Computed values

HfZr₃N₄ [#12], uniaxial strain ε = -2.4% along [100] / DFT (r2SCAN) / calculated VBM–CBM gap: 0.00 eV
HfTaC2 [R-3m] / DFT (r2SCAN) / calculated VBM–CBM gap: 0.00 eV
CaSnCdO₃ [#99] / hybrid DFT (HSE06) / calculated VBM–CBM gap: 1.07 eV
WMoSe3Te [P3m1], -4.5% uniaxial strain along [1-100], other dimensions held / DFT-PBEsol / calculated VBM–CBM gap: 0.47 eV
Ge₂Bi₂Te₅ [#8], +1% equibiaxial strain in (100) / DFT-PBE / calculated VBM–CBM gap: 0.30 eV
3R-MoSe₂ / r2SCAN+rVV10 / calculated VBM–CBM gap: 1.00 eV [lab value: MoSe2 (3-layer polytype, R3m): optical gap 1.51 eV (nanostructure, 2 layers, photoluminescence)]
Li6SnWS8 [P-42m] / hybrid DFT (HSE06) (remark: doubtful: the step to a band edge, which was taken from another method's bands, may not hold here) / calculated VBM–CBM gap: 0.69 eV
CaCdSn2 [P4/mmm] / LAK / calculated VBM–CBM gap: 0.00 eV
MoSeTe [P63mc], -1% biaxial strain in the (0001) plane / DFT (r2SCAN) / calculated VBM–CBM gap: 0.69 eV
HfSnGeSi3N8 [Pm], at 3 GPa / WC / calculated VBM–CBM gap: 2.05 eV
CsCl-type LiAu [#221] / SCAN / calculated VBM–CBM gap: 0.00 eV
Cd₃ZnSe₄ [#6] / HSE06@PBE / calculated VBM–CBM gap: 1.57 eV
delta-TiH₂ [#225], uniaxially strained by +2.4% along [111], zero transverse strain / WC / calculated VBM–CBM gap: 0.00 eV [lab value: unstrained TiH2 (Fm-3m): band gap 0 eV (metallic, no gap)]
Mg₃HgSe₂Te₂ [#47] / MS2 / calculated VBM–CBM gap: 0.00 eV
Pb2SbNbO6 [Amm2] / PBE0@PBE / calculated VBM–CBM gap: 1.78 eV
GeSnO₄ [#65] / revPBE / calculated VBM–CBM gap: 0.00 eV
Pb₂ScNbO₆ [#38] / DFT (r2SCAN) / calculated VBM–CBM gap: 3.01 eV [lab value: Pb2ScNbO6 (alloy, Pm-3m): band gap 3.2 eV (optical absorption edge)]
H2CoSeO5 [C2/c] / DFT-PBE / calculated VBM–CBM gap: 0.53 eV
wurtzite SiC, uniaxial strain ε = -1% along [1-100] / GLLB-SC / calculated VBM–CBM gap: 3.73 eV [lab value: unstrained SiC (2H, P63mc): band gap 3.2 eV]
ScGa₂Al₂N₅ [#8] / hybrid DFT (HSE06) / calculated VBM–CBM gap: 3.39 eV
HfSe₂, isolated sheet, in-plane strain: -1%, biaxial / revPBE / calculated VBM–CBM gap: 0.82 eV
vacancy-ordered double perovskite K₂SnCl₆ [#225] / DFT-PBEsol / calculated VBM–CBM gap: 2.34 eV
GeSi2O6 [C2] / hybrid DFT (HSE06) / calculated VBM–CBM gap: 6.48 eV
Sc₃TiN₄ [#221], +1.5% equibiaxial strain in (110) / DFT-PBE / calculated VBM–CBM gap: 0.00 eV
Sc₅In₃N₈ [#25] / DFT-PBE / calculated VBM–CBM gap: 0.95 eV
SnIn [#12] / vdW-DF2 / calculated VBM–CBM gap: 0.00 eV [lab value: SnIn (phase not stated): band gap 0 eV (a metal, no gap)]
In₂AlP₂As [#156], -1.5% equibiaxial strain in (0001) / GW (G₀W₀@PBE) / calculated VBM–CBM gap: 1.45 eV
YTaO4 [P21], -2% biaxial strain in the (001) plane / HSE06@PBE / calculated VBM–CBM gap: 5.17 eV [lab value: unstrained YTaO4 (phase not stated): optical gap 5.2 eV (luminescence excitation spectrum)]
TiSnS₄ [#74], uniaxial strain ε = +1% along [100] / DFT (r2SCAN) / calculated VBM–CBM gap: 0.22 eV
GeSi5 [I-4m2], -0.75% biaxial strain in the (001) plane / DFT-PBE / calculated VBM–CBM gap: 0.51 eV
Sn4S7Se [R3m] / DFT-PBE / calculated VBM–CBM gap: 0.97 eV
alpha-PbO [P4/nmm], -1.5% biaxial strain in the (001) plane, other dimensions held / HSE06@PBE / calculated VBM–CBM gap: 1.74 eV [lab value: PbO (P4/nmm): band gap 1.94 eV (an indirect gap, at 300 K, by optical absorption, on a single crystal)]